Relaxed structures from a DFT study of interstitial As in SiO2 (P3221)

They can include metastable forms and reference structures, such as a clean host or a free molecule. Learned potentials proposed many of the starting structures, and made any amorphous part.

A periodic cell (AsO48Si24, charge -1), relaxed in r2SCAN with forces of up to 0.22 eV/Å left:
73
Lattice="-4.9196 -8.521 0 -9.8392 0 0 0 0 -10.8317" pbc="T T T"
As -9.739 -0.394 -10.782
Si -6.09 -1.878 -10.748
O -6.983 -6.349 -10.347
O -11.794 -5.827 -10.205
O -9.541 -2.197 -10.003
O -4.677 -1.574 -10.046
O -2.221 -2.535 -9.76
O -9.456 -6.778 -9.569
O -4.413 -6.264 -9.626
O -6.994 -2.557 -9.587
Si -5.935 -6.489 -9.123
Si -10.941 -6.495 -9.003
Si -3.579 -2.146 -9.007
Si -8.433 -2.445 -8.878
O -11.625 -7.852 -8.452
O -4.144 -3.459 -8.251
O -6.263 -7.773 -8.207
O -8.828 -3.83 -8.166
O -6.14 -5.237 -8.11
O -3.329 -0.975 -7.918
O -8.445 -1.207 -7.825
O -10.845 -5.489 -7.741
Si -5.205 -4.215 -7.303
Si -12.471 -8.519 -7.242
Si -7.302 -8.433 -7.176
Si -9.913 -4.344 -7.097
O -6.259 -3.165 -6.668
O -10.884 -3.146 -6.622
O -13.406 -7.423 -6.528
O -8.221 -7.298 -6.496
O -4.383 -4.972 -6.121
O -6.542 -0.602 -6.133
O -1.518 -0.624 -6.016
O -9.091 -4.912 -5.832
Si -6.074 -2.026 -5.543
Si -3.818 -6.299 -5.393
Si -10.876 -2.043 -5.44
Si -8.654 -6.36 -5.261
O -4.494 -1.999 -5.237
O -9.388 -1.925 -4.857
O -12.308 -5.979 -4.574
O -9.919 -7.006 -4.524
O -4.913 -6.844 -4.336
O -2.068 -2.484 -4.277
O -7.435 -6.131 -4.236
O -6.91 -2.442 -4.228
Si -3.596 -2.111 -3.902
Si -11.179 -6.628 -3.586
Si -8.405 -2.287 -3.62
Si -6.138 -6.498 -3.352
O -3.699 -0.621 -3.278
O -4.148 -3.311 -2.998
O -8.855 -3.669 -2.923
O -11.673 -7.943 -2.837
O -8.487 -1.105 -2.564
O -6.471 -7.808 -2.456
O -10.722 -5.485 -2.549
O -5.794 -5.251 -2.39
Si -2.897 -0.083 -1.983
Si -9.831 -4.36 -1.831
Si -4.955 -4.004 -1.799
Si -12.714 -8.481 -1.621
O -13.276 -6.943 -1.265
O -10.836 -3.329 -1.164
O -2.627 -1.426 -1.181
O -8.709 -7.566 -1.134
O -5.963 -2.944 -1.13
O -8.899 -5.015 -0.68
O -3.918 -4.494 -0.656
O -6.703 -0.52 -0.516
Si -1.391 -2.042 -0.264
Si -8.517 -6.422 -0.008
Si -3.432 -5.902 -0.03

A periodic cell (AsO48Si24, atomic moments summing to 0.6 μB), relaxed in r2SCAN with forces of up to 0.56 eV/Å left:
73
Lattice="-4.9196 -8.521 0 -9.8392 0 0 0 0 -10.8317" pbc="T T T"
Si -6.039 -1.889 -10.736
As -9.823 -0.666 -10.626
O -7.098 -6.261 -10.382
O -11.889 -5.869 -10.125
O -9.486 -2.338 -9.984
O -4.699 -1.531 -9.938
O -4.564 -6.403 -9.758
O -2.352 -2.642 -9.748
O -9.526 -6.813 -9.613
O -6.946 -2.617 -9.615
Si -6.057 -6.43 -9.158
Si -10.968 -6.506 -8.956
Si -8.357 -2.532 -8.863
Si -3.646 -2.186 -8.906
O -11.621 -7.87 -8.395
O -6.35 -7.817 -8.388
O -8.741 -3.921 -8.174
O -4.22 -3.49 -8.159
O -6.17 -5.259 -8.072
O -8.408 -1.275 -7.836
O -3.302 -1.054 -7.82
O -10.821 -5.475 -7.717
Si -7.277 -8.43 -7.218
Si -5.267 -4.256 -7.206
Si -7.562 -0.045 -7.217
Si -9.858 -4.34 -7.092
O -8.165 -7.25 -6.579
O -6.339 -3.233 -6.555
O -10.749 -3.069 -6.644
O -13.472 -7.488 -6.544
O -4.439 -5.044 -6.06
O -6.57 -0.633 -6.087
O -1.415 -0.539 -6.069
O -9.036 -4.872 -5.813
Si -10.807 -1.963 -5.465
Si -6.109 -2.049 -5.475
Si -3.785 -6.362 -5.393
Si -8.517 -6.315 -5.317
O -4.518 -2.05 -5.227
O -9.367 -1.796 -4.77
O -12.185 -6.033 -4.739
O -9.733 -6.969 -4.519
O -7.246 -6.115 -4.362
O -2.041 -2.439 -4.358
O -4.743 -6.905 -4.205
O -6.914 -2.369 -4.106
Si -3.564 -2.116 -3.937
Si -11.05 -6.563 -3.711
Si -8.417 -2.192 -3.525
Si -6.053 -6.511 -3.356
O -3.678 -0.619 -3.33
O -11.475 -7.913 -2.953
O -4.04 -3.314 -2.986
O -8.91 -3.556 -2.834
O -10.766 -5.406 -2.637
O -6.498 -7.791 -2.456
O -5.772 -5.234 -2.415
O -8.46 -1.01 -2.421
Si -7.905 -8.495 -2.037
Si -12.427 -8.406 -1.755
Si -9.954 -4.277 -1.834
Si -4.895 -4.014 -1.825
O -8.798 -7.392 -1.277
O -11.049 -3.262 -1.266
O -13.228 -7.092 -1.229
O -5.847 -2.915 -1.134
O -2.842 -1.252 -1.093
O -3.888 -4.587 -0.695
O -9.107 -4.916 -0.614
O -6.671 -0.529 -0.521
Si -1.706 -2.085 -0.299
Si -8.636 -6.342 -0.046
Si -3.469 -5.993 -0.037

A periodic cell (AsO48Si24, charge +1), relaxed in DD-RSH-CAM with forces of up to 0.17 eV/Å left:
73
Lattice="-4.9196 -8.521 0 -9.8392 0 0 0 0 -10.8317" pbc="T T T"
Si -8.493 -6.356 -10.813
Si -3.429 -5.916 -10.785
Si -11.233 -2.55 -10.808
O -7.122 -5.919 -10.129
O -11.913 -5.678 -10.02
O -7.37 -2.623 -9.953
O -4.927 -1.815 -9.989
O -2.603 -2.802 -9.856
O -9.937 -2.344 -9.947
O -9.567 -6.685 -9.69
O -4.563 -6.332 -9.722
Si -10.939 -6.374 -8.951
Si -6.027 -6.296 -9.036
Si -8.629 -2.385 -9.028
Si -3.791 -2.22 -8.967
O -6.34 -7.753 -8.455
O -11.595 -7.711 -8.401
O -8.488 -1.032 -8.206
O -3.319 -0.947 -8.155
O -8.788 -3.625 -8.06
O -4.237 -3.372 -7.988
O -6.02 -5.246 -7.861
O -10.723 -5.349 -7.764
Si -12.517 -8.518 -7.38
Si -7.32 -8.436 -7.379
Si -9.819 -4.267 -7.034
Si -5.131 -4.242 -7.008
O -8.206 -7.297 -6.711
O -13.488 -7.523 -6.601
O -10.759 -3.137 -6.439
O -6.675 -0.765 -6.335
O -6.12 -3.302 -6.206
O -1.575 -0.649 -6.236
O -4.182 -5.047 -6.021
O -8.986 -4.951 -5.871
Si -13.515 -6.435 -5.434
Si -8.447 -6.379 -5.435
Si -1.18 -1.953 -5.417
Si -6.202 -1.945 -5.386
O -12.042 -6.275 -4.861
O -4.763 -1.607 -4.791
O -7.107 -6.164 -4.61
O -9.715 -1.635 -4.57
O -9.552 -7.057 -4.508
O -2.331 -2.384 -4.407
O -4.651 -6.904 -4.255
O -7.208 -2.147 -4.173
Si -10.892 -6.572 -3.81
Si -3.745 -2.194 -3.724
Si -6.04 -6.625 -3.533
Si -8.615 -1.952 -3.478
O -4.271 -3.577 -3.14
O -10.616 -5.244 -2.99
O -6.582 -7.978 -2.841
O -11.324 -7.738 -2.821
O -8.973 -3.251 -2.641
O -3.598 -1.18 -2.487
O -8.514 -0.71 -2.458
O -5.855 -5.497 -2.417
Si -9.876 -4.341 -1.931
Si -5.023 -4.237 -1.903
Si -12.302 -8.348 -1.753
Si -2.616 -0.171 -1.79
O -5.955 -3.164 -1.194
O -11.038 -3.614 -1.108
O -13.07 -7.166 -0.96
O -8.294 -7.684 -0.852
O -8.983 -5.195 -0.939
O -3.938 -4.703 -0.82
O -1.631 -1.098 -0.78
O -6.589 -0.69 -0.701
As -5.132 -8.346 -0.267
Si -6.204 -2.087 -0.051

A periodic cell (AsO48Si24, charge +1), relaxed in DD-RSH-CAM with forces of up to 0.17 eV/Å left:
73
Lattice="-4.9196 -8.521 0 -9.8392 0 0 0 0 -10.8317" pbc="T T T"
Si -8.494 -6.355 -10.811
Si -3.43 -5.918 -10.788
Si -11.217 -2.546 -10.81
O -7.121 -5.917 -10.13
O -11.914 -5.682 -10.022
O -9.898 -2.348 -9.981
O -4.889 -1.811 -10.018
O -7.332 -2.62 -9.922
O -2.565 -2.798 -9.831
O -9.565 -6.69 -9.688
O -4.564 -6.338 -9.724
Si -10.939 -6.377 -8.952
Si -6.029 -6.296 -9.035
Si -8.614 -2.386 -9.029
Si -3.776 -2.218 -8.972
O -6.346 -7.751 -8.455
O -11.596 -7.713 -8.401
O -8.492 -1.031 -8.205
O -8.792 -3.624 -8.061
O -3.323 -0.947 -8.147
O -4.244 -3.372 -8.005
O -6.02 -5.246 -7.86
O -10.725 -5.349 -7.767
Si -12.521 -8.516 -7.379
Si -7.322 -8.433 -7.375
Si -9.823 -4.266 -7.035
Si -5.132 -4.236 -7.013
O -8.21 -7.297 -6.704
O -13.491 -7.515 -6.608
O -10.763 -3.136 -6.44
O -6.682 -0.76 -6.329
O -6.119 -3.294 -6.211
O -1.573 -0.646 -6.236
O -4.178 -5.038 -6.026
O -8.992 -4.951 -5.871
Si -13.518 -6.429 -5.439
Si -8.452 -6.377 -5.43
Si -1.181 -1.952 -5.417
Si -6.206 -1.942 -5.383
O -12.044 -6.274 -4.864
O -4.766 -1.605 -4.788
O -7.113 -6.159 -4.605
O -9.715 -1.634 -4.572
O -9.555 -7.057 -4.502
O -2.333 -2.38 -4.409
O -4.654 -6.899 -4.261
O -7.21 -2.149 -4.17
Si -10.902 -6.584 -3.809
Si -3.746 -2.192 -3.722
Si -6.041 -6.623 -3.533
Si -8.62 -1.963 -3.478
O -4.271 -3.577 -3.139
O -10.633 -5.268 -2.969
O -6.58 -7.977 -2.842
O -11.342 -7.763 -2.838
O -8.981 -3.273 -2.659
O -3.599 -1.178 -2.485
O -5.853 -5.498 -2.413
O -8.523 -0.731 -2.443
Si -9.885 -4.349 -1.931
Si -5.024 -4.234 -1.901
Si -12.311 -8.356 -1.751
Si -2.615 -0.169 -1.79
O -5.96 -3.161 -1.198
O -11.043 -3.608 -1.115
O -13.07 -7.163 -0.968
O -8.293 -7.678 -0.857
O -8.989 -5.19 -0.93
O -3.943 -4.699 -0.813
O -1.63 -1.093 -0.776
O -6.594 -0.688 -0.693
As -5.145 -8.336 -0.26
Si -6.189 -2.083 -0.049
